Calculated properties

In the lab, LiAlO2 (P41212) shows a volume of 10.52 Å³/atom (diffraction). Calculations on lithium metaaluminate (LiAlO2) in Pnma with r²SCAN+rVV10 yield an average volume per atom of 7.7 A^3/atom. With r²SCAN+rVV10, we obtain for the (102) Bi1 Br1 Nd1 surface in P4/nmm a surface energy per unit area of 0.49 J m⁻². Calculations on Hg1 K2 Sn1 Te4 in I-4 with DFT (r2SCAN) yield an ion-clamped dielectric constant (r²SCAN) of 6.52. Calculations on Pb4La4Ti7O24 in P3 with r²SCANh yield a theoretical band gap of 3.28 eV. With r²SCAN, quasi-harmonic to first order, we obtain for O2 Pt1 Zn1 in P4_2/mmc a mode-averaged Grüneisen parameter at 300 K calculated with the r²SCAN functional of 0.60 and a (∂P/∂T)_V at 300 K (r2SCAN) of 1.55 MPa/K. With G0W0@r²SCAN, we obtain for Be1 Te2 Zn1 in I-42d (start: r²SCAN) a smallest vertical quasi-particle gap at the G₀W₀ level with an r²SCAN reference of 3.25 eV and a r2SCAN-based G0W0 direct–fundamental gap difference of 0.08 eV. Calculations on cubic BaFeO3 in Pm-3m with r²SCAN+U yield a formation enthalpy of -2.16 eV per atom. With DFT (r2SCAN), we obtain for Cd1 Pt1 S3 in R-3 a formation enthalpy of -0.48 eV per atom. Calculations on Cr1 Nb1 O6 Ti1 in P312 with DFT (r2SCAN) yield a formation enthalpy of -2.88 eV per atom. With DFT (r2SCAN), we obtain for the (110) Al1 N1 Sc1 Y2 surface in P4/mmm an E_vac − E_F of 2.63 eV. Calculations on C3 Ca7 F8 N6 in R-3m with r²SCANh yield a clamped-ion dielectric permittivity ε(∞) of 2.53, a min ω_opt(Γ) of 21 cm-1 and a frequency of the highest optical mode at the Γ point (LO–TO splitting included) of 2236 cm-1. Calculations on Cs5 Ni1 O6 in P-1 with r²SCAN+U yield a bulk modulus B_0 of 25 GPa. With hybrid DFT (HSE06), we obtain for Cu1 Hf1 Te3 Tl1 in P2_1/m a theoretical direct gap E_g^dir of 0.83 eV. Calculations on Al1 S12 V6 in Imm2 with DFT (r2SCAN) yield a highest magnetic moment on any atom of 1.45 Bohr magnetons, a saturation magnetization of 0.30 T and an E(lowest non-FM order) − E(FM) of 11.7 meV per magnetic atom. Calculations on Hf1 N4 Ta1 Ti2 in P-3m1 (spin polarisation off) with DFT (r2SCAN) yield a mass per unit volume of 10.31 g/cc, a cohesive energy of 7.08 eV per atom and a Fermi-level density of states of 0.254 per eV per atom. With phonons alone in r²SCAN, at 300 K, we obtain for S3 Sc5 Si2 in Cmmm an electron mean free path λ at 300 K (r2SCAN, with any SOC correction) of 6.8 nm and a resistivity due to electron-phonon scattering at 300 K of 32.90 μΩ·cm. With DFT (r2SCAN), we obtain for Mg1 O10 Pd2 Zn7 in P-4m2 a mass per unit volume of 5.93 g/cc, an E_hull (compound itself excluded from the hull) of 43 meV atom⁻¹ and a cohesive energy of 3.95 eV per atom. Calculations on 4H-carborundum in P6_3mc with MPB, on r²SCAN+rVV10 with the gap of HSE06 yield a shortest anomalous-dispersion wavelength λ_min of a waveguide of 491 nm. Calculations on Ag2 Cd1 Ge1 S4 in P-42m with DFT (r2SCAN) yield an average volume per atom of 23.1 A^3/atom. With DFT (r2SCAN), we obtain for Cl1 In1 Sb2 Se4 in C2/m a clamped-ion dielectric permittivity ε(∞) of 10.70. With r²SCAN+U, we obtain for Cu11V6O26 in P-1 a thermal-conductivity-weighted median phonon mean free path Λ_50 at 300 K (Boltzmann transport, r2SCAN with Hubbard U) of 21.7 nm, a relative weight of four-phonon processes in the scattering of heat-conducting phonons at 300 K (r2SCAN+U Boltzmann transport) of 17.3 % and a ratio of polycrystalline (50 nm grains) to single-crystal lattice thermal conductivity at 300 K in r2SCAN+U of 77 %. With DFT (r2SCAN), we obtain for K1 O3 W1 in Pm-3m an average volume per atom of 12.1 A^3/atom. Calculations on ScSiSe3 in R-3 (temperature: 300) with Boltzmann equation in r²SCAN+rVV10 yield a directionally averaged lattice thermal conductivity κ_L at 300 K from the r2SCAN phonon BTE of 7.62 W m⁻¹ K⁻¹, a minimum over directions of the lattice thermal conductivity κ_l at 300 K from r2SCAN Boltzmann transport of 1.64 W m⁻¹ K⁻¹, a lattice thermal conductivity anisotropy ratio κ_max/κ_min at 300 K (BTE, r2SCAN) of 6.45, a ⟨Γ/ω⟩ (phonon BTE, r2SCAN, 300 K) of 0.94 % and a fraction of the phonon thermal conductivity carried by interband tunneling at 300 K (r2SCAN BTE) of 1.58 %. With DFT (r2SCAN), we obtain for B6 Li1 Si1 Zn1 in Cmce an average volume per atom of 11.2 A^3/atom.